Calculated properties

Calculations on the vacancy–hydrogen complex (v_Si–H_i) in silicon (charge -1, spin 1, about C3v symmetry, nucleus: Si with 4 Si at 2.36 to 2.37 Å, 2.37 Å from the atom with the most spin, mean of 6 alike) with DD-PBE0 on HSE06 geometries (remark: the ground state is unsure) yield a local spin population from Voronoi analysis of 0.047 electrons. With HSE06, we obtain for Sn replacing In, plus added H, near the interface of an amorphous Al2O3 layer on amorphous In3GaZn2O8 (6.6 Å from interface 1 on the amorphous In3GaZn2O8 side) (remark: one site in one model) a spin-only total magnetic moment of the supercell, charge state +2 of 0.00 μB. Calculations on the hydrogen–hydrogen complex (H_i–H_i) in baddeleyite-type hafnia (total spin moment of 1 μB in the -1 charge state and 0 μB in the -2 charge state, with a metastable structure in the -1 charge state) with HSE06 (remark: one charge is never the lowest (negative U); it has rearranged away from the named sites; the pair isn't bound at some charges; such values missed their lab check) yield a luminescence band width at 0 K for capture of an electron by the defect with charge -1 of 0.61 eV. With HSE06, we obtain for hydrogen incorporated on the oxygen sublattice (H_O) in sinoite (disilicon dinitride oxide) (chemical potentials referenced to the elemental phases) (remark: not checked against measurements) a formation energy with the Fermi level at midgap of 6.36 eV, a favoured charge state with the Fermi energy at the middle of the band gap of 1 e, an E_f(q = +1, E_F = E_VBM) of 3.06 eV and an E_f(q = -1, E_F = E_VBM) of 10.55 eV. With r2SCAN, we obtain for an In atom (neighbours O at 2.09, 2.12, 2.12, 2.29 and 2.34 Å; nearest metal Zn at 3.10 Å; 2.35 Å from the defect) at an O vacancy (charge +1; the missing O was bonded to 2 In, 1 Ga and 1 Zn; nearest metals Ga at 1.8 Å, Zn at 2.3 Å, In at 2.4 Å, In at 3.1 Å and Ga at 3.7 Å) in a-InGaZnO4 (low density, 5.24 g/cc) (remark: not checked against measurements; a learned potential made the glass; this method's Ga and In couplings were 30 to 70% too small in two measured radicals; the isotropic part lacks core polarization; this form is never the stable one in HSE06) an isotropic hyperfine parameter a for In-115 of 208 MHz, a ¹¹⁵In hyperfine coupling tensor principal component (smallest in magnitude) of 203 MHz, a ¹¹⁵In hyperfine coupling tensor principal component (intermediate in magnitude) of 205 MHz and a ¹¹⁵In A-tensor principal value (largest by absolute value) of 216 MHz. Calculations on the surface reaction CH3CH(O)CH2NC* → CH2CH(O)CH2NC* + H* on the Ni-terminated δ-Ni2Si(100) surface (axes b < a < c) with rev-vdW-DF2 (remark: not checked against measurements) yield a reaction energy at infinite separation of the adsorbed species of 0.62 eV. With rev-vdW-DF2, we obtain for the reaction MoCp(CO)2(NO)* → Mo(CO)2(NO)* + (Cp)* on Mo(321) (remark: this method puts whole depositions too far uphill) a reaction energy at infinite separation of the adsorbed species of -0.75 eV. With rev-vdW-DF2, we obtain for Ti3P-type Nb3Si (P42/n) a V/N of 16.9 Å3/atom. Measurements on it find a volume of 16.95 Å³/atom (diffraction). Calculations on Ti(OiPr)4 adsorbed on 4H-SiC(0001), with one OH on each top Si atom (0.56 intact molecules per nm²) with ωB97M-V//r2SCAN+rVV10 (remark: not checked against measurements; an idealized termination) yield a binding energy to the surface (negative if bound) of -1.25 eV. Calculations on the zirconium–vacancy complex (Zr_Si–v_O) in α-quartz silicon dioxide (charge -1, spin 1/2, about C1 symmetry, nucleus: O with 1 Si at 1.58 Å and 1 Zr at 2.01 Å, 2.01 Å from the atom with the most spin) with PBEsol on HSE06 geometries yield an isotropic ¹⁷O HFCC of -0.89 MHz, a ¹⁷O dipolar hyperfine coupling T (A∥ = a_iso + 2T) of -4.72 MHz, an eQV_zz/h at the ¹⁷O nucleus of -2.24 MHz and a local spin population from Voronoi analysis of 0.050 electrons. With r2SCAN+rVV10 with PBEsol's Born charges and ε∞, we obtain for RP-structured Sr3Ti2O7 (monodomain epitaxial (001) film, misfit strain 0%, I4/mmm symmetry, a ≤ b in the ideal RP setting, at 0 K and constant strain) (remark: this method missed its lab check) a mean zero-frequency dielectric permittivity ε(0) of 101, a static dielectric constant perpendicular to the film of 27.9, an ε_a(0) of 138, a b-axis static dielectric constant of 138 and a static permittivity ε_c of 27.9. With B2GP-PLYP-D3(BJ)//ωB97X-D3(BJ), we obtain for electron-impact polar dissociation of GeBr gas to Br⁻ + Ge⁺ (remark: not checked against measurements) a thermodynamic energy threshold E_thr at 0 K of 7.99 eV. Calculations on antipolar HfO2 (orthorhombic, Pbca, No. 61) with cation-site occupancies of 6.25% Gd and 6.25% Sc and a compensating O-site vacancy fraction of 3.12% (unstressed, disorder represented by a single Hf28Gd2Sc2O62 quasirandom cell) with r2SCAN+rVV10 yield an average Bader charge of Gd of 2.22 e, an average Bader charge of Hf of 2.72 e, an average Bader charge of Sc of 2.13 e and an average Bader charge of O of -1.37 e. With BEEF-vdW on rev-vdW-DF2 geometries, we obtain for an ordered monolayer of the alkyne C10H18 (R-C≡CH → RCC* + ½ H2, R = octyl) on bare Cu(111) (remark: not checked against measurements; a small difference, which magnifies errors) a differential reaction energy per molecule from 3.64 to 4.55 molecules/nm² (negative = favorable) of -0.6 eV and a differential reaction energy per molecule from 4.55 to 5.21 molecules/nm² (negative = favorable) of 0.0 eV. Calculations on an O atom (neighbours Ga at 1.86 Å (which has 4 O), Zn at 1.93 Å (4 O), In at 2.28 Å (5 O), In at 2.63 Å (4 O); 2.73 Å from the defect) at an O vacancy (charge 0; the missing O was bonded to 2 In and 2 Zn; nearest metals In at 1.8 Å, In at 2.2 Å, Zn at 2.4 Å, Zn at 3.0 Å and Zn at 3.4 Å) in amorphous phase of In-Ga-Zn-O with 1:1:4 cation stoichiometry with r2SCAN with half a core hole (remark: such values missed their lab check; a learned potential made the glass; it may ionize in a larger cell) yield an O K-edge absorption onset shift relative to the same atom without the defect of -0.96 eV and a shift in the center of gravity of the O K-edge absorption relative to the same atom without the defect of -0.64 eV. Calculations on a 3-atom Mo cluster on the bare GaN(10-10) surface (without surface reaction) with PBEsol (remark: the same calculation in r2SCAN+rVV10 missed its lab check; rests on an intact structure that is metastable against reacting with the surface) yield an energy of the heaped or upright form less the flat-lying form of 0.94 eV.